In experiments on unstrained InGaS3 (P61), the band gap is 2.73 eV (imaging spectroscopic ellipsometry). Calculations on InGaS3 (Cmc21) (-0.5% uniaxial strain along [001]) with DFT-LDA yield a calculated band gap of 1.6 eV.
Calculations on C$_8$H$_{10}$ClN$_3$O (P$\bar{1}$, No. 2) (at 1 GPa) with HSE06+D3(BJ) yield a calculated band gap of 3.7 eV.
Calculations on Fe$_2$PtPd$_3$Ir$_2$ (Pmmm, No. 47) (on the lattice of Fe2PtPd3Ni2) with r2SCAN meta-GGA yield a calculated band gap of 0.0 eV.
With r2SCAN-L, we obtain for Li2IrBr2Cl4 (P-1) a calculated band gap of 0.0 eV.
With DFT-LDA, we obtain for Cd4HgS4Te (Cm) (-0.8% biaxial strain in the (001) plane) a calculated band gap of 0.0 eV.
Calculations on Zr$_3$Ni$_4$Ge$_2$Si$_2$ (Immm, No. 71) (+3% biaxial strain in the (010) plane, other dimensions held) with HSE06 hybrid DFT yield a calculated band gap of 0.0 eV.
Calculations on Sc$_2$PdGa$_2$ (Amm2, No. 38) (on the lattice of Sc2NiGa2) with AM05 yield a calculated band gap of 0.0 eV.
Calculations on Tl$_2$VCl$_5$Br (I4mm, No. 107) with vdW-DF2 yield a calculated band gap of 0.0 eV.
Calculations on In$_2$AlTeSe$_2$ (Cm, No. 8) (-3% biaxial strain in the (001) plane) with rev-vdW-DF2 yield a calculated band gap of 1.1 eV.
Experiment gives BS (rhombohedral layered r-BS, R-3m) a band gap of 3.1 eV (powder, 300 K, UV-visible absorption spectroscopy). Calculations on BS (P$\bar{3}$m1, No. 164) with r2SCAN+D3(BJ) yield a calculated band gap of 2.3 eV.
Calculations on Ti$_3$VC$_3$ (Cmcm, No. 63) with r2SCAN meta-GGA yield a calculated band gap of 0.0 eV.
Calculations on La$_2$Zr$_2$O$_7$ (Fd$\bar{3}$m, No. 227) (+2% biaxial strain in the (001) plane) with HSE06 hybrid DFT yield a calculated band gap of 5.5 eV.